Calculations on trigonal ordered Sr0.5Ca0.5AuGa (P-3m1, no. 164) (+0.75% [1-100] uniaxial strain) with HISS yield a density of states within about 0.2 eV of the Fermi energy of 0.416 states/eV per atom, a strain energy of 0.266 meV per atom and a uniaxial stress (tension positive) of 0.665 GPa.
With DFT-PBEsol, we obtain for tetragonal Cs2MgH4 (I4/mmm, no. 139) (-0.8% [100] uniaxial strain) a cell volume per atom of 18.7 Å³ per atom. In the lab, unstrained Cs2MgH4 (Pnma) shows a volume of 23.59 Å³/atom (diffraction).
Calculations on rhombohedral Hf3Mg2 (R-3m, no. 166) with DFT-PBEsol yield a formation energy of 0.21 eV/atom.
With DFT (LDA), we obtain for tetragonal MgYNO (P4/mmm, no. 123) a Hill-averaged shear modulus GH of 122.5 GPa, a Young's modulus (Voigt–Reuss–Hill average) of 295.9 GPa, a C11 of 308.7 GPa, a C12 of 76.38 GPa and a C13 of 93.04 GPa.
Calculations on BiIn3S2Te4 (R3m) with rVV10 yield a lowest ω_opt(Γ) (< 0 if imaginary) of -39.81 cm⁻¹.
Calculations on orthorhombic ordered In0.8Al0.2P0.2As0.8 (Imm2, no. 44) with evGW@r²SCAN yield a calculated band gap of 0.99 eV.
Calculations on cubic Y3InS (Pm-3m, no. 221) with DFT-r2SCAN yield a formation energy of -1.09 eV/atom.
With DFT-r2SCAN, we obtain for monoclinic ordered CuInSe1.5S0.5 (C2, no. 5) (at p = 4 GPa) a cell length a of 12.64 Å, a lattice parameter b of 5.622 Å, a c of 5.630 Å, an average nearest-neighbor distance ⟨dNN⟩ of 2.349 Å and a mean bond length between the In site and its 4 nearest neighbours of 2.549 Å.